First-principles data

BaSc31S32 (Pm, No. 6) by r²SCAN (remark: the magnetic order is undecided) -> largest atomic moment 0.58 μB, magnetisation 0.02 T, size of the spin polarisation at Fermi level 2 %
InTaO4 (indium tantalate) (I41md, No. 109) by r2SCANh -> volume 12.2 Å³/atom; vs expt.: InTaO4 (P2/c): volume = 11.98 Å³/atom (diffraction)